{"compound": "tetragonal ordered PbSe0.5S0.5", "space_group": "P4/nmm", "system": "superlattice with a 2 + 2 repeat", "method": "PET-MAD-S 1.6 (machine-learned potential)", "volume [Å³ per atom]": 28.2}
{"compound": "Heusler TiCo2Sn", "method": "SOGGA", "volume [Å³ per atom]": 13.4, "experiment": "volume 14.02 Å³/atom (diffraction)"}
{"compound": "hexagonal LaCmBr6", "space_group": "P-6", "method": "r²SCAN", "remark": "doubtful", "hole mass (harmonic mean over directions) [m_e]": 0.894}
{"compound": "trigonal TaV5", "space_group": "P-3m1", "method": "r²SCAN", "volume [Å³ per atom]": 14.1}
{"compound": "CaRhSiN", "space_group": "P4/nmm", "method": "LDA", "volume [Å³ per atom]": 15.0}
{"compound": "orthorhombic Ta4VW", "space_group": "Pmmm", "system": "superlattice with a 2 + 2 repeat", "method": "r²SCAN", "density [g/cm³]": 15.69, "mean distance to the nearest neighbour [Å]": 2.764, "lattice constant a [Å]": 3.228, "lattice constant b [Å]": 9.773, "lattice constant c [Å]": 12.86, "mean distance from V to its 8 nearest neighbours [Å]": 2.754}
{"compound": "monoclinic LaZrScSi", "space_group": "C2/m", "system": "superlattice with a 2 + 2 repeat", "method": "r²SCAN", "density [g/cm³]": 5.021, "mean distance to the nearest neighbour [Å]": 2.960, "lattice constant a [Å]": 20.99, "lattice constant b [Å]": 4.359, "lattice constant c [Å]": 8.767, "β of the conventional cell [°]": 90.04}
{"compound": "trigonal LiCoIrSi", "space_group": "P3m1", "system": "superlattice with a 3 + 3 repeat", "method": "PBEsol", "formation energy [eV per atom]": -0.56}
{"compound": "trigonal CdZn2Sb2", "space_group": "P-3m1", "method": "r²SCAN", "formation energy [eV per atom]": -0.03}
{"compound": "tetragonal Zr4MnFe3", "space_group": "P4/mmm", "method": "HSE06", "calculated band gap [eV]": 0.00}
{"compound": "trigonal CrMoP2", "space_group": "P-3m1", "system": "superlattice with a 3 + 3 repeat", "method": "r²SCAN", "density of states within about 0.4 eV of the Fermi level [states/eV per atom]": 0.506}
{"compound": "rhombohedral potassium niobium oxide", "method": "SCAN0", "calculated band gap [eV]": 4.96}
{"compound": "tetragonal TaAu4Ag", "space_group": "P4/mmm", "method": "r²SCAN", "volume [Å³ per atom]": 17.5}
{"compound": "InGaNAs", "space_group": "P3m1", "method": "PET-MAD-S 1.6 (machine-learned potential)", "volume [Å³ per atom]": 19.0}
{"compound": "monoclinic ordered Hg0.5Cd0.5S", "space_group": "Cm", "method": "r²SCAN", "calculated band gap [eV]": 0.60}
{"compound": "BiTaO4", "space_group": "I41/amd", "method": "HSE06", "volume [Å³ per atom]": 15.7, "experiment": "BiTaO4 (Pnna): volume 13.72 Å³/atom (diffraction)"}